Computed values

DFT (r2SCAN) run on MgO [F-43m] finished: volume = 11.8 A^3/atom; vs lab value: MgO (Fm-3m): volume = 9.35 Å³/atom (300 K, diffraction)
AM05 run on zinc-blende ScN [F-43m] finished: volume = 14.3 A^3/atom; vs lab value: ScN (Fm-3m): volume = 10.94 Å³/atom (diffraction)
DFT (r2SCAN) run on ZnMgSeS [I41md] finished: formation energy from the elements = -1.07 eV per atom
DFT (PBEsol) run on Al5As2Bi3 [R3m], on the lattice of Al5As2Sb3 finished: lowest q = 0 optical phonon frequency ν_opt (minus sign if imaginary) = 21.47 cm^-1
optB88-vdW run on SnTa4C2P [P-6m2] finished: volume = 14.8 A^3/atom
hybrid DFT (HSE06) run on YRhIn2 [Cmcm], +1.6% biaxial strain in the (100) plane finished: lowest q = 0 optical phonon frequency ν_opt (minus sign if imaginary) = 82.01 cm^-1
rVV10 run on ZrV2S5Te [P3m1] finished: C13 = 12.31 GPa, C33 = 45.73 GPa, C44 = 6.62 GPa, largest on-site spin moment = 0.872 Bohr magnetons, Poisson's ratio (Hill) = 0.299
DFT (PBEsol) run on InScRb2Br6 [R-3] finished: ε(0) = 12.9
DFT (r2SCAN) run on NiZnH3 [Pm-3m] finished: formation energy from the elements = 0.23 eV per atom
DFT (r2SCAN) run on Ba3Sc4O9 [R-3m] finished: average electron effective mass = 1.81 mₑ
DFT (r2SCAN) run on Nb4C2SnS [P-6m2] finished: volume = 14.9 A^3/atom
DFT-LDA run on AlGe2Sb [I-42d], +1.6% biaxial strain in the (001) plane finished: volume = 25.9 A^3/atom
DFT (PBEsol) run on Cu3In [P-6m2] finished: formation energy from the elements = 0.23 eV per atom
HISS run on Cd2RbBO3Br2 [R32] finished: volume = 27.2 A^3/atom
DFT (PBEsol) run on ZnTi2La [P4/mmm] finished: formation energy from the elements = 0.09 eV per atom
GAM run on stannite-type SnHgCu2Se4, sheared by +4.5% between the [001] and [110] axes finished: energy difference ΔE with respect to the unstrained lattice = 4.495 meV atom⁻¹, shear stress τ = 1.166 GPa
hybrid DFT (HSE06) run on Al4CuCoTa4 [Amm2] finished: volume = 15.4 A^3/atom
DFT (r2SCAN) run on Mg3Te2S [Cc] (remark: without LO-TO splitting) finished: highest optical phonon frequency at Γ = 316 cm^-1
HISS run on chalcopyrite CdGeP2, biaxially strained by -3% in the (110) plane finished: theoretical band gap = 1.85 eV; vs lab value: unstrained CdGeP2 (I-42d): band gap = 1.8 eV
PET-OMat-S (machine-learned potential) run on CuWTi [P4/nmm] finished: volume = 14.8 A^3/atom
DFT (r2SCAN) run on CeTeCl [P4/nmm] finished: volume = 28.0 A^3/atom
BEEF-vdW run on ZnCa [Pm-3m] finished: density of states within about 0.2 eV of the Fermi energy = 0.722 states/eV per atom, average band velocity magnitude at EF = 6.010 10⁵ m/s, direction-averaged Drude plasma frequency = 5.761 eV, ρ0λ averaged over transport directions = 10.89 10⁻¹⁶ Ω m²
hybrid DFT (HSE06) run on YCsS2 [R-3m] finished: theoretical band gap = 3.11 eV
DFT (r2SCAN) run on AuPtTi [I4mm] finished: volume = 16.3 A^3/atom